rhombohedral Al2PAs (No. 160), (11-20) surface, 3.9 Å thick; vdW-DF-cx (remark: doubtful: it includes the strain energy of another functional's geometry); surface energy: 0.88 J/m²
monoclinic NaAgCo2O4 (No. 12), (010) surface, 7.2 Å thick; DFT (PBEsol); mean distance to the nearest neighbour: 1.958 Å; distance between the film's outermost nuclei: 6.289 Å; shortest distance between two atoms: 1.823 Å
orthorhombic SnSeS (No. 74), (110) surface, 5.3 Å thick; r2SCAN meta-GGA; ionization potential: 5.94 eV
γ-molybdenum monocarbide (No. 187), neutral Mo vacancy, Mo-rich limit, 36-atom supercell; r2SCAN+rVV10+SOC (remark: doubtful: it includes the strain energy of another functional's geometry); formation energy: 6.27 eV
orthorhombic CoNi2Si4Ge2 (No. 44); DFT-LDA (remark: doubtful: it includes the strain energy of another functional's geometry); energy of mixing from CoNi2Si6 and CoNi2Ge6 in the Immm structure: 28.58 meV/atom
orthorhombic W3MoS8 (No. 25), neutral Mo on the W site (site 1 of 3), 24-atom cell, chemical potentials of the pure elements; PBE+D3(BJ); formation energy: -0.16 eV
hexagonal TaNbC2 (No. 187), neutral Nb on the Ta site, 32-atom cell, chemical potentials of the pure elements; PET-MAD-S 1.6 (machine-learned potential); formation energy: 0.14 eV
tetragonal WGeSi (No. 107); DFT (PBEsol); volume: 14.2 Å³ per atom
monoclinic VBrCl (No. 8), neutral Cl on the Br site, 36-atom cell, chemical potentials of the pure elements; r2SCAN+D3(BJ) (remark: doubtful: it includes the strain energy of another functional's geometry); formation energy: -0.50 eV
hexagonal lutetium (No. 194), (0001) surface, 16.4 Å thick; WC; calculated band gap: 0.00 eV [expt.: bulk Lu (P63/mmc): band gap 0 eV (a metal, no gap)]
Si3H (P-3m1), sheet, 2 layers; DFT-LDA; electron affinity: 3.99 eV
orthorhombic Ge2N2O (No. 36); MACE-MPA-0 (machine-learned potential); volume: 14.2 Å³ per atom [expt.: volume 13.68 Å³/atom (diffraction)]
monoclinic WMoIn2As2 (No. 12), (100) surface, 9.3 Å thick; DFT (PBEsol); surface energy: 0.49 J/m²
NbWMo, (010) film, about 9 Å thick (on the ordered crystal's own axes); r2SCAN+rVV10; work function: 4.68 eV
tetragonal Pb2SSe (No. 123), (110) surface, 6.0 Å thick; HSE03; electron affinity: 2.69 eV
NaLiTaNbO6 (R3); SevenNet-0 (machine-learned potential); elastic constant C44: 42.09 GPa; highest zone-centre vibration of the computed cell: 886.7 cm⁻¹; energy of mixing from Li2TaNbO6 and Na2TaNbO6 in the R3 structure: 14.35 meV/atom; Poisson's ratio (Hill average): 0.281; longitudinal speed of sound in a polycrystal: 5.398 km/s; transverse speed of sound in a polycrystal: 2.981 km/s